Calculated properties

compound	space group	method	result	experiment
MgSi2B12	Pnma	hybrid DFT (HSE06)	theoretical smallest direct band-gap energy Eg,dir 2.73 eV	-
Na2Be5O6	P-4m2	hybrid DFT (HSE06)	theoretical smallest direct band-gap energy Eg,dir 5.51 eV	-
Cu2Zn3SiS6	C2	hybrid DFT (HSE06)	theoretical smallest direct band-gap energy Eg,dir 2.60 eV; density ρ 3.98 g/cm³; signed distance to the hull of all other phases (positive above) 28 meV atom⁻¹	-
rhodium vanadate (RhVO₄)	P4̄2₁m, No. 113	hybrid DFT (HSE06)	theoretical smallest direct band-gap energy Eg,dir 1.44 eV; theoretical Eg (with SOC) 1.27 eV	-
Zn₃MgO₄	Cm, No. 8	hybrid DFT (HSE06)	theoretical smallest direct band-gap energy Eg,dir 3.06 eV; density ρ 4.96 g/cm³; signed distance to the hull of all other phases (positive above) 19 meV atom⁻¹	Zn3MgO4 (alloy, P63mc): band gap 3.83 eV (film, optical absorption)
MgCs₆Ge₈	Pa3̄, No. 205	hybrid DFT (HSE06)	theoretical smallest direct band-gap energy Eg,dir 2.17 eV; theoretical Eg (with SOC) 2.06 eV	-
Cd₂TeS	Pmc2₁, No. 26	hybrid DFT (HSE06)	theoretical smallest direct band-gap energy Eg,dir 1.03 eV; theoretical Eg (with SOC) 0.87 eV	-
HgCaTe₂	C2/m, No. 12	hybrid DFT (HSE06)	theoretical smallest direct band-gap energy Eg,dir 1.82 eV	-